Simulation summary

Compound; Symmetry; measured; Theory; Result
ReO3F; P2/c, No. 13; -; r2SCAN+rVV10; "electron DOS mass mde 4.4 m_0; effective conduction band density of states (300 K) 2.3e+20 cm^-3; energy separation to the next conduction band 0.00 eV; hole effective mass mh* 13 m_0; m*_DOS,h 16 m_0; effective density of states for holes at room temperature 1.6e+21 cm^-3"
promethium plutonium oxide PmPuO4; R-3m, No. 166; -; DFT-r2SCAN; "electron DOS mass mde 15 m_0; effective conduction band density of states (300 K) 1.5e+21 cm^-3; energy difference from the first conduction band to the next with the same spin 0.01 eV; energy of the opposite-spin conduction band minimum above the CBM 0.99 eV; hole effective mass mh* 2.8 m_0; m*_DOS,h 4.4 m_0"
potassium niobium oxide KNb3O8; Cmcm, No. 63; -; DFT-r2SCAN; "electron DOS mass mde 2.1 m_0; effective conduction band density of states (300 K) 7.5e+19 cm^-3; energy separation to the next conduction band 0.03 eV; hole effective mass mh* 6.7 m_0; m*_DOS,h 10 m_0; effective density of states for holes at room temperature 8.2e+20 cm^-3"
chalcopyrite CuGaS2; -; hole mass = 0.69 m_e (single crystal, Hall-effect analysis); DFT-r2SCAN; "electron DOS mass mde 0.18 m_0; effective conduction band density of states (300 K) 1.9e+18 cm^-3; energy separation to the next conduction band 1.03 eV; hole effective mass mh* 0.91 m_0; m*_DOS,h 0.94 m_0; effective density of states for holes at room temperature 2.3e+19 cm^-3"
Cu2SiSe2S; Cmc21; -; DFT-r2SCAN; "electron DOS mass mde 0.35 m_0; effective conduction band density of states (300 K) 5.3e+18 cm^-3; energy separation to the next conduction band 0.49 eV; hole effective mass mh* 0.78 m_0; m*_DOS,h 1.2 m_0; effective density of states for holes at room temperature 3.5e+19 cm^-3"
sodium cobalt oxide Na4CoO4; P-1, No. 2; -; r2SCAN+U; "electron DOS mass mde 17 m_0; effective conduction band density of states (300 K) 1.8e+21 cm^-3; energy difference from the first conduction band to the next with the same spin 0.02 eV; hole effective mass mh* 7.5 m_0; m*_DOS,h 8.5 m_0; effective density of states for holes at room temperature 6.2e+20 cm^-3"
magnesium molybdenum fluoride MgMoF5; C2/c, No. 15; -; r2SCAN+U; "electron DOS mass mde 7.2 m_0; effective conduction band density of states (300 K) 4.8e+20 cm^-3; energy difference from the first conduction band to the next with the same spin 0.25 eV; hole effective mass mh* 22 m_0; m*_DOS,h 17 m_0; effective density of states for holes at room temperature 1.7e+21 cm^-3"
cesium cadmium arsenide CsCdAs; P4/nmm, No. 129; -; r2SCAN+rVV10; "electron DOS mass mde 0.34 m_0; effective conduction band density of states (300 K) 5e+18 cm^-3; energy separation to the next conduction band 0.45 eV; hole effective mass mh* 0.49 m_0; m*_DOS,h 1.5 m_0; effective density of states for holes at room temperature 4.4e+19 cm^-3"